DFT results

[r²SCAN with spin-orbit coupling] Rb2AgIrBr6 (Fm-3m): r2SCAN spin splitting at the valence band maximum = 0.000 meV, αR (VBM, r2SCAN) = 0.00 eV Å, CB-edge spin splitting Δc from r2SCAN = 0.000 meV, r²SCAN conduction-band-edge Rashba constant = 0.00 eV Å, valley splitting at the valence band maximum (r2SCAN) = 0.000 meV
[r²SCAN+D4] Nb3Br7 (I4/mmm): theoretical density = 4.81 g/cm3, E_compound − E_competing phases = 30 meV per atom
[an optimally tuned hybrid (PBE-based, with a spin-orbit correction)] CsNa3TiS4 (P-43m): min. direct gap minus Eg (optimally tuned hybrid DFT) = 0.22 eV
[DFT (PBE)] EuGd2O4 (Cmcm): theoretical density = 8.16 g/cm3, E_compound − E_competing phases = 54 meV per atom, cohesive energy per atom = 6.33 eV atom⁻¹, Fermi-level density of states = 0.31 per eV per atom
[r2SCAN meta-GGA] Li4OsO5 (I4/m): compression modulus = 91 GPa
[DFT (PBE)] LuFe4Al8 (I4/mmm): largest atomic magnetic moment = 1.41 μ_B, saturation magnetization = 0.00 T, magnitude of the spin polarisation of the Fermi-level density of states = 0.0 %, ferromagnetic stabilization energy relative to the lowest competing magnetic order = -4 meV per magnetic atom; vs experiment: ordered moment = 1.3 μB (for Fe)
[DFT (PBE)] CrPt6Ge (Fm-3m): magnetic moment per atom = 0.4 μB/atom
[r2SCAN meta-GGA] NaCrTiO4 (P2/m): largest atomic magnetic moment = 2.38 μ_B, saturation magnetization = 0.00 T, ferromagnetic stabilization energy relative to the lowest competing magnetic order = -11.5 meV per magnetic atom
[r²SCAN+U] Na7Fe3O10 (C2/m) (remark: the magnetic order is undecided): largest atomic magnetic moment = 3.97 μ_B, saturation magnetization = 0.00 T, ferromagnetic stabilization energy relative to the lowest competing magnetic order = -1 meV per magnetic atom
[HSE06 hybrid DFT] MgScAlO4 (R3m): calculated energy band gap = 6.1 eV
[r2SCAN meta-GGA] beryllium diboride (BeB2) (P63mc): enthalpy of formation = 0.1 eV atom⁻¹; vs experiment: BeB2 (phase not stated): formation enthalpy = -15.5 kcal/mol (298 K)
[r2SCAN meta-GGA] Sr2InReO6 (P21/c): largest atomic magnetic moment = 0.91 μ_B, saturation magnetization = 0.18 T, ferromagnetic stabilization energy relative to the lowest competing magnetic order = 8 meV per magnetic atom
[r2SCAN meta-GGA] wurtzite AlN (P63mc): magnetic moment per atom = 0.0 μB/atom
[HSE06 hybrid DFT] Rb2Cd(SeO3)2 (R-3m): cell volume per atom = 17 Å³ per atom; vs experiment: volume = 17.07 Å³/atom (298 K, diffraction)
[r2SCAN meta-GGA] PaOsP (P-3m1): theoretical density = 13.64 g/cm3, cohesive energy per atom = 6.88 eV atom⁻¹, Fermi-level density of states = 0.41 per eV per atom
[r2SCAN meta-GGA] LiMgCo2H6 (P4/mmm): magnetic moment per atom = 0.0 μB/atom